Zn2F3I (Cm) by PET-MAD-S 1.6+D3(BJ) (machine-learned potential) -> E_form -2.0 eV/atom
Al5 Zn1 (P-1) by MS-B86bl -> volume per atom 16 Å³ per atom
Sn1 Te1 (P6_3/mmc) by LC-ωPBE (remark: doubtful) -> theoretical bandgap 4.3 eV [observed: Sn1 Te1 (rock salt): band gap = 0.18 eV (300 K, direct)]
Hf1 N4 Ti1 W2 (Pmm2) by HSE06 -> density of states within about 0.2 eV of the Fermi energy 0.171 states/eV per atom, spin polarization ratio near the Fermi energy -25.21 %, max. atomic spin moment ms 0.151 Bohr magnetons
Sn3Si6C (Imm2), at 2 GPa by r2SCAN -> maximum first-shell Sn–neighbour separation r_max 2.548 Å, ΔV/V -2.310 %
Ca1 Ge2 Pt1 Si1 (I4mm), biaxially strained by +2.4% in the (110) plane, cell otherwise fixed by r2SCAN (remark: without LO-TO splitting) -> highest Γ-point phonon frequency 346 cm^-1
As1 Ga1 In4 P4 (Imm2) by PET-MAD-S 1.6 (machine-learned potential) (remark: without LO-TO splitting) -> highest Γ-point phonon frequency 346 cm^-1
Ga1 Hf2 O1 (Cm) by HSE06 -> volume per atom 15 Å³ per atom
Al1 Mn5 (P4/mmm) by PET-OMat-S (machine-learned potential) -> wavenumber of the lowest-lying optical phonon at the Brillouin zone centre (negative if imaginary) 130.2 cm^-1
Cr1 F6 Mg1 (R-3) by HSE06 -> volume per atom 13 Å³ per atom [observed: volume = 12.29 Å³/atom (diffraction)]
ordered Sn0.5Ge0.5Te (P4/mmm) by r2SCAN (remark: doubtful: the cell and its end members may not have kept one structure) -> energy of mixing ΔE_mix (reference states: SnTe and GeTe, both in space group Fm-3m) 27.01 meV/atom
ordered GeS1.5Se0.5 (Pm) by OFR2 -> theoretical smallest valence-to-conduction band gap at the same k-point 0.467 eV